{"compound": "Cd₃I₅", "space_group": "P3m1", "method": "DFT (r2SCAN)", "ε_elec from r2SCAN": 4.91}
{"compound": "K₂Pb₂Ti₂O₇", "space_group": "P-3", "method": "DFT (r2SCAN)", "ε_elec from r2SCAN": 3.65}
{"compound": "GeSiSe₃", "space_group": "C2/m", "method": "DFT (r2SCAN)", "ε_elec from r2SCAN": 7.20}
{"compound": "Sm₄CdZnPd₂O₁₂", "space_group": "P-1", "method": "DFT (r2SCAN)", "ε_elec from r2SCAN": 6.34}
{"compound": "zircon LuVO₄", "method": "DFT (r2SCAN)", "ε_elec from r2SCAN": 4.14}
{"compound": "ScAl₃C₃", "space_group": "P6₃/mmc", "method": "DFT (r2SCAN)", "ε_elec from r2SCAN": 9.89}
{"compound": "K12Hg2AsTe5", "space_group": "R-3m", "method": "DFT (r2SCAN)", "ε_elec from r2SCAN": 4.08}
{"compound": "LiMgGaO₃", "space_group": "Cmc2₁", "method": "DFT (r2SCAN)", "ε_elec from r2SCAN": 3.04}
{"compound": "LiInO₂", "space_group": "Pnma", "method": "DFT (r2SCAN)", "ε_elec from r2SCAN": 3.83}
{"compound": "Lu₂O₂(CN₂)", "space_group": "P-3m1", "method": "DFT (r2SCAN)", "ε_elec from r2SCAN": 3.92}
{"compound": "ordered Bi₂Se₁.₅S₁.₅", "space_group": "Pmc2₁", "method": "DFT (r2SCAN)", "ε_elec from r2SCAN": 13.61}
{"compound": "BeWO₄", "space_group": "F-43m", "method": "DFT (r2SCAN)", "ε_elec from r2SCAN": 2.35}
{"compound": "Zn₃IO₅F₃", "space_group": "Cmmm", "method": "DFT (r2SCAN)", "ε_elec from r2SCAN": 3.61}
{"compound": "K5Mo4AsO16", "space_group": "P-1", "method": "DFT (r2SCAN)", "ε_elec from r2SCAN": 3.07}
{"compound": "CdTi₄(AsO₄)₆", "space_group": "P-1", "method": "DFT (r2SCAN)", "ε_elec from r2SCAN": 3.88}
{"compound": "MoSe₂", "space_group": "P31m", "method": "DFT (r2SCAN)", "ε_elec from r2SCAN": 18.06, "expt.": "MoSe2 (2H, P63/mmc): electronic permittivity 17.1 (in the basal plane, infrared reflectivity)"}
{"compound": "LiAgAu₂Ti₂O₆", "space_group": "Cmcm", "method": "DFT (r2SCAN)", "ε_elec from r2SCAN": 8.18}
{"compound": "Ga₃F₈", "space_group": "I4/mmm", "method": "DFT (r2SCAN)", "ε_elec from r2SCAN": 1.94}
{"compound": "beta-Ga₂Se₃", "method": "DFT (r2SCAN)", "ε_elec from r2SCAN": 6.89, "expt.": "Ga2Se3 (phase not stated): electronic permittivity 8.9"}
{"compound": "Sr₂Ag₂SeSF₂", "space_group": "R3m", "method": "DFT (r2SCAN)", "ε_elec from r2SCAN": 4.54}
{"compound": "ordered Ga₀.₄Al₀.₆Sb", "space_group": "Imm2", "method": "DFT (r2SCAN)", "ε_elec from r2SCAN": 11.77}
{"compound": "ordered Ge₀.₇₅Si₀.₂₅O₂", "space_group": "Cmmm", "method": "DFT (r2SCAN)", "ε_elec from r2SCAN": 3.80}
{"compound": "Li2HgSiO4", "space_group": "Pnma", "method": "DFT (r2SCAN)", "ε_elec from r2SCAN": 3.59}
{"compound": "zinc-blende ZnS", "space_group": "F-43m", "method": "DFT (r2SCAN)", "ε_elec from r2SCAN": 5.43, "expt.": "electronic permittivity 5.13"}